First-principles data

Within DFT (PBEsol), orthorhombic MoTe2 in Pnnm (remark: doubtful) is found to have a bulk resistivity at room temperature of 53.3 μΩ cm. As measured, MoTe2 (P21/m) has a resistivity of 440 μΩ cm (295 K, transport). ZnPd2Al4 in Cmmm was studied in DFT (r2SCAN), where its bulk resistivity at room temperature equals 11.1 μΩ cm. Within DFT (PBEsol), rhombohedral CaCu2Si in R-3m is found to have a bulk resistivity at room temperature of 14.8 μΩ cm. Within DFT (r2SCAN), tetragonal Nb4RuMo3 in P4/mmm is found to have a bulk resistivity at room temperature of 10.4 μΩ cm.